DFT results

At the HSEsol level, β-MoGe2 in I4/mmm shows an average volume per atom of 14.5 Å³ per atom. In experiments on MoGe2 (Pnma), the volume is 15.65 Å³/atom (diffraction).
According to SG4, BaMgSe2 in P63/mmc, no. 194 has an average volume per atom of 26.5 Å³ per atom.
At the GGA-PBEsol level, S3SnSr in R-3c, no. 167 shows an average volume per atom of 23.7 Å³ per atom.
According to GGA-PBEsol, Ag2BaS2 in P-3m1, no. 164 has an average volume per atom of 22.8 Å³ per atom. Experiment gives it a volume of 23.97 Å³/atom (diffraction).
At the r²SCAN level, NbSi4Ti4V3 in I-42m, no. 121 shows an average volume per atom of 14.9 Å³ per atom.
According to GGA-PBEsol, kesterite CZGSe has an average volume per atom of 21.4 Å³ per atom. As measured, Cu2ZnGeSe4 (I-42m) has a volume of 21.73 Å³/atom (diffraction).
According to GGA-PBEsol, ScIn2AlN4 in R3m has an average volume per atom of 11.1 Å³ per atom.
According to GGA-PBEsol, IrSiY2 in Amm2, no. 38 has an average volume per atom of 21.3 Å³ per atom.
At the PET-OMat-S (machine-learned potential) level, AlGaMn6N2 in Fm-3m, no. 225 shows an average volume per atom of 10.8 Å³ per atom.
At the r2SCAN+rVV10+SOC level, Br6Li2PTl in R-3, no. 148 shows an average volume per atom of 28.9 Å³ per atom.
According to HSE, NbRuCu in P63/mmc has an average volume per atom of 14.1 Å³ per atom.
According to HISS, Nb4V3Mo2 in P-3m1 has an average volume per atom of 15.7 Å³ per atom.